Computed values

* dititanium nitride (Ti2N) in P-3m1, no. 164: SevenNet-0 (machine-learned potential) (remark: doubtful: the cell is unstable against strain in DFT) incompressibility 127 GPa
* PbOsAs2 in R3m, no. 160, at 4 GPa: PET-OMat-S (machine-learned potential) atomic volume 25 Å^3/atom
* TaZrRuN3 in P-6, no. 174: AM05 (remark: doubtful: it includes the strain energy of another functional's geometry) formation energy -0.6 eV/atom
* LaSc2RuO6 in R3, no. 146, +2.25% shear strain between [0001] and [1-100]: DFT-PBEsol maximum spin magnetic moment on a single atom 0.588 μB, energy difference ΔE with respect to the unstrained lattice 0.830 meV atom⁻¹, shear stress τ 0.975 GPa
* Na3As-type rubidium antimonide, -4.5% uniaxial strain along [1-100], other dimensions held: MACE-MPA-0 (machine-learned potential) (remark: without LO-TO splitting) highest phonon wavenumber at q = 0 (without LO–TO splitting) 98 cm^-1
* Föppl-structure lithium peroxide, +0.8% uniaxial strain along [11-20]: HSE06@PBE theoretical Eg^dir 4.233 eV [experiment: unstrained LiO (P63/mmc): optical gap 3.0 eV (powder, 295 K, UV/Vis diffuse reflectance)]
* W3MoSe8 in Pmm2, no. 25, -0.8% uniaxial strain along [100]: HSE06@PBE theoretical energy band gap 1.4 eV
* GeSi11 in Cm, no. 8: DFT-PBEsol (remark: doubtful: the gap is so narrow that the bands may be inverted) hole effective mass mh* harmonically averaged over directions 0.248 m0
* AlBP2 in Pm, no. 6, +0.5% uniaxial strain along [001]: DFT-PBE hole effective mass mh* harmonically averaged over directions 0.364 m0, energy difference ΔE with respect to the unstrained lattice 0.247 meV atom⁻¹, longitudinal stress in uniaxial tension (+) or compression (−) 1.151 GPa
* MgZnO2 in R3m, no. 160: DFT-PBEsol lowest q = 0 optical phonon frequency ν_opt (minus sign if imaginary) 75.32 cm^-1, direction-averaged optical dielectric constant 3.912, n∞ (orientational average) 1.978
* Sn2PtSe6 in P-3m1, no. 164, +2.4% uniaxial strain along [11-20], other dimensions held: DFT (LDA) energy difference ΔE with respect to the unstrained lattice 4.909 meV atom⁻¹, longitudinal stress in uniaxial tension (+) or compression (−) 2.803 GPa
* Mg3Zn3S5Te in P3m1: DFT-r2SCAN atomic volume 23 Å^3/atom
* SnSiO4 in C2/m, no. 12, +1% biaxial strain in the (100) plane: DFT-PBEsol unit-cell edge length a 12.11 Å, lattice parameter b 5.864 Å, lattice parameter c 8.213 Å, theoretical density 2.999 g/cm^3, average distance from each atom to its closest neighbor 1.697 Å, shortest Sn–X distance (X in the first shell) 1.912 Å
* TiPdSi2 in P21/m, no. 11, -1.2% biaxial strain in the (100) plane: DFT-PBEsol unit-cell edge length a 4.942 Å, lattice parameter b 3.480 Å, lattice parameter c 6.778 Å, theoretical density 6.011 g/cm^3, average distance from each atom to its closest neighbor 2.420 Å, shortest Pd–X distance (X in the first shell) 2.402 Å
* K2SeO in P63mc, no. 186, +1.6% uniaxial strain along [0001]: PBE0@PBE theoretical Eg^dir 2.900 eV
* Ti3Zn in Pm-3m, no. 221: DFT-PBE density of electronic states g(E) within roughly 0.2 eV on either side of the Fermi level 1.133 states/eV per atom
* indium phosphide (InP), +1.2% shear strain between [110] and [001]: PBE+D3(BJ) (remark: without LO-TO splitting) highest phonon wavenumber at q = 0 (without LO–TO splitting) 300 cm^-1 [experiment: unstrained InP (zinc blende (B3), F-43m): highest zone-centre phonon 306.9 cm⁻¹ (confocal micro-Raman)]
* SnPbSi6 in R3m, no. 160: DFT-r2SCAN VRH shear modulus G 47.15 GPa, aggregate Young's modulus Y (VRH) 116.5 GPa, elastic stiffness c11 144.4 GPa, elastic stiffness c12 44.99 GPa, elastic stiffness c13 35.02 GPa, elastic stiffness c33 143.6 GPa
* Li2ClF in P4/mmm, +3% uniaxial strain along [100], other dimensions held: PET-OMAD-S (machine-learned potential) (remark: without LO-TO splitting) highest phonon wavenumber at q = 0 (without LO–TO splitting) 507 cm^-1
* MnBiO4 in Cmcm, no. 63: DFT (LDA) theoretical density 8.115 g/cm^3, average distance from each atom to its closest neighbor 1.888 Å, unit-cell edge length a 3.672 Å, lattice parameter b 13.74 Å, lattice parameter c 5.319 Å, Mn-site bond length averaged over the 6 nearest neighbours 1.815 Å
* lanthanum yttrium oxide (LaYO3) in P-3m1, no. 164, +1.6% biaxial strain in the (0001) plane, other dimensions held: PET-OMAD-S (machine-learned potential) energy difference ΔE with respect to the unstrained lattice 19.66 meV atom⁻¹, half-trace of the in-plane stress tensor (compression negative) 5.163 GPa
* KFeCrF6 in Imma, no. 74: PBE+U net magnetic moment μ 0.0 Bohr magnetons per atom
* WMoSe4, ultrathin sheet, +2% biaxial strain in its plane: PBE0@PBE EA 3.4 eV
* Cd4SSe2Te in Pm, no. 6, +2.25% biaxial strain in the (010) plane: DFT-PBEsol unit-cell edge length a 7.214 Å, lattice parameter b 4.230 Å, lattice parameter c 7.662 Å, theoretical density 5.449 g/cm^3, average distance from each atom to its closest neighbor 2.621 Å, shortest Te–X distance (X in the first shell) 2.784 Å